Calculated properties

At the PET-OMat-S (machine-learned potential) level, AlIn<sub>5</sub>As<sub>4</sub>Sb<sub>2</sub> in Pmm2, #25 (remark: without LO-TO splitting) shows a highest phonon wavenumber at q = 0 (without LO–TO splitting) of 303 cm-1.

At the PET-MAD-S 1.6+D3(BJ) (machine-learned potential) level, CO2 in P42/mnm (at 1.5 GPa) (remark: without LO-TO splitting) shows a highest phonon wavenumber at q = 0 (without LO–TO splitting) of 2288 cm-1. In experiments on CO2 (alpha-CO2 (cubic), Pa-3), the highest zone-centre phonon is 2344 cm⁻¹ (film, 65 K, infrared transmission spectroscopy).